With r2SCAN meta-GGA, we obtain for the Hf-Pt-Ag compound HfPt6Ag (space group #123) an adsorption energy E_ads of H at the r2SCAN level of -0.58 eV.

With r2SCAN meta-GGA, we obtain for the Ti-Ir-In compound Ti2IrIn (space group #139) (remark: the magnetic order is undecided) a max. atomic moment of 0.52 μ_B, a saturation magnetization of 0.00 T, an abs(P(EF)) of 0.00 % and an energetic preference for ferromagnetism over the lowest-lying alternative ordering of -3 meV per magnetic atom.

Calculations on Mg3HfTa6O20 (space group P2/c) with HSE06 hybrid DFT yield a calculated band gap of 5.83 eV.

With r2SCAN meta-GGA, we obtain for the platinum telluride Pt3Te8 (space group #164) a crystal density of 8.99 g/cm³, a signed distance to the hull of all other phases (positive above) of 83 meV per atom, a cohesion energy of 3.47 eV atom⁻¹ and a DOS at EF of 0.56 per eV per atom.

Calculations on In5As3P2 (space group #36) with the study of doping limits (r²SCAN, against HSE06's band edges) yield an n-type pinning energy below the CBM of -1.06 eV and a p-type pinning level E_pin − E_VBM of -0.61 eV.

Calculations on the tungsten nitride WN2 (space group #181) (gap: own, wavelength: 1000, thickness: 500) with r²SCAN with independent particles and r²SCANh's gap, at 1000 nm yield a refractive index n at 1000 nm (below the direct band gap) of 3.02 and an optical birefringence at λ = 1000 nm (provided ħω is below the direct bandgap) of 0.164.

With r2SCAN meta-GGA, we obtain for the barium niobium tungsten oxide BaNb2WO6 (space group #189) a shallow-donor binding energy in the hydrogenic effective-mass approximation of 199.7 meV, a donor Bohr radius of 3.6 Å and a total (electronic + ionic) dielectric constant ε0 for screening of a point charge of 10.6.

Calculations on Cu3AsS4 (space group #215) with HSE06+D3 yield a calculated band gap of 0.15 eV. As measured, Cu3AsS4 (Pmn21) has a band gap of 1.24 eV.

With HSE06 hybrid DFT, we obtain for the thallium niobium oxide Tl3NbO4 (space group #31) a formation energy of -1.56 eV atom⁻¹.

Calculations on SrGd3YSi3O13 (space group #173) with HSE06 hybrid DFT yield a calculated direct band gap of 6.44 eV.

Calculations on Y2MgCd3As2Se4 (space group #6) with r²SCAN+rVV10 yield a crystal density of 5.13 g/cm³, a signed distance to the hull of all other phases (positive above) of 53 meV per atom and a cohesion energy of 3.79 eV atom⁻¹.

Calculations on the indium hafnium oxide In4Hf3O12 (space group #2) with HSE06 hybrid DFT yield a calculated direct band gap of 4.32 eV, a crystal density of 8.46 g/cm³ and a signed distance to the hull of all other phases (positive above) of 58 meV per atom.